First-principles data

When a ScNi₃Cu₂(100) slab (P2₁3, no. 198) is calculated with r²SCAN, the surface formation energy is 2.06 J m⁻². In the lab, GeO2 (rutile, P42/mnm) shows a band gap of 4.68 eV (10 K, optical absorption) and a band gap of 4.6 eV (single crystal, spectroscopic ellipsometry). We ran HSE on alpha-PbO2-type GeO₂ (Pbcn, no. 60) and found that its calculated lowest direct bandgap is 4.07 eV and its calculated Eg^SOC is 4.07 eV. We ran r²SCAN, harmonic on W9Tc11Zn3Si37 (P4mm) and found that its softest optical mode frequency at the Γ point (r2SCAN, negative for an unstable mode) is 39 cm^-1, its r2SCAN frequency of the highest-lying Γ phonon before the LO-TO correction is 454 cm^-1, its min. cell-doubling phonon freq. (r2SCAN, imaginary as negative) is 20 cm^-1, its r2SCAN most negative phonon frequency (0 if no imaginary modes) is 0 cm^-1, its phonon cutoff frequency from r2SCAN is 457 cm^-1 and its average phonon frequency (r2SCAN) is 274 cm^-1. We ran r²SCAN on TmTaC₂ (Pnma, no. 62) (remark: 4f moments left out) and found that its magnetic moment is 0.00 μB per atom. We ran r²SCAN on Hf2RePt (Fm-3m) and found that its magnetic moment is 0.00 μB per atom. In experiments on Sr2SiO4 (Pnma), the formation enthalpy is -2270.5 kJ/mol, or -3.3617 eV/atom (298 K). We ran r²SCAN on α'-Sr₂SiO₄ (Pnma, no. 62) and found that its enthalpy of formation is -3.29 eV/atom. When Pd3Pt3BBi2 (P-62m) is calculated with r²SCAN, the enthalpy of formation is -0.10 eV/atom. When VB2O4 (C2/c) is calculated with r²SCAN+U, the enthalpy of formation is -2.55 eV/atom.